Calculated properties

- C15 Laves phase BaPd2 (space group Fd-3m): PBEsol (remark: doubtful) resistivity at 300 K 32.4 μΩ cm
- Ag2GeS2Te (space group No. 36): PET-OMat-S (machine-learned potential) elastic Debye temperature 188.2 K
- LaScCu2O2Te2 (space group No. 99): HSE06 electron effective mass 0.73 m_e
- ZrSi4C2Ge3 (space group No. 44): MACE-MPA-0 (machine-learned potential) lowest optical phonon at the zone centre (negative if imaginary) 60.84 cm⁻¹
- ordered WSe1.5Te0.5 (space group No. 156), (0001) in-plane biaxial strain of -1.5%: HSE06 computed band gap 1.38 eV
- NbMoW2 (space group No. 123): PET-MAD-S 1.6 (machine-learned potential) highest zone-centre vibration of the computed cell 232.5 cm⁻¹, energy of mixing from NbW3 and NbMo3 in the P4/mmm structure 34.24 meV/atom
- As2Se3 (space group No. 12), uniaxially strained by -1.5% along [010], zero transverse strain: r2SCAN+rVV10 computed smallest direct gap 0.842 eV [experiment: unstrained As2Se3 (phase not stated): smallest direct gap 2.0 eV (single crystal, 300 K, optical absorption)]
- MgGa2Se4 (space group No. 63): rVV10 (remark: doubtful: it includes the strain energy of another functional's geometry) formation energy -0.53 eV/atom
- Cd2Hg3S2Te3 (space group R3m): PBEsol formation energy -0.27 eV/atom
- Zn7S5SeTe (space group R3m): HSE06 (remark: doubtful: it includes the strain energy of another functional's geometry) formation energy -0.55 eV/atom
- Ge2ScSbSe5 (space group No. 160): rVV10 volume 26.2 Å³/atom
- HfMnAu4 (space group No. 123): HSE06 lowest optical phonon at the zone centre (negative if imaginary) 61.46 cm⁻¹
- SiO2 (space group No. 182), +2.4% [0001] uniaxial strain: AM05 energy relative to the unstrained cell 6.078 meV/atom, uniaxial stress, positive in tension 5.175 GPa
- VCu (space group No. 129), 16 GPa: CHGNet 0.3.0 (machine-learned potential) volume 11.7 Å³/atom
- W3NbC4 (space group No. 35): PBEsol elastic Debye temperature 632.8 K
- HfZrSi (space group No. 194): PBEsol (remark: without LO-TO splitting) highest zone-center phonon 325 cm-1
- Mg2SiSeS3 (space group No. 1): PET-OMAD-S (machine-learned potential) shear modulus (Hill average) 17.69 GPa, Young's modulus (Hill average) 45.66 GPa, Poisson's ratio (Hill average) 0.290, longitudinal speed of sound in a polycrystal 4.743 km/s, transverse speed of sound in a polycrystal 2.579 km/s, elastic Debye temperature 303.6 K
- LaPt2Zn3 (space group No. 191): PBEsol (remark: without LO-TO splitting) highest zone-center phonon 230 cm-1
- anatase TiO2: WC computed band gap 2.09 eV [experiment: band gap 3.2 eV (anatase)]
- β-Sn (space group No. 141), (110) in-plane biaxial strain of +1%: PBEsol (remark: without LO-TO splitting) highest zone-center phonon 130 cm-1 [experiment: unstrained Sn (β-Sn, I41/amd): highest zone-centre phonon 132.5 cm⁻¹ (Γ5 mode, neutron scattering)]
- ZrInGa2 (space group I-4m2): WC formation energy -0.46 eV/atom
- Cs2ScInTe4 (space group No. 5): r2SCAN mean distance from the In site to its 4 nearest neighbours 2.804 Å
- NbW3 (space group No. 123): SOGGA (remark: without LO-TO splitting) highest zone-center phonon 262 cm-1
- Cd3Zn3SeTe5 (space group No. 156), uniaxially strained by +3% along [0001], zero transverse strain: HSE06 computed band gap 1.04 eV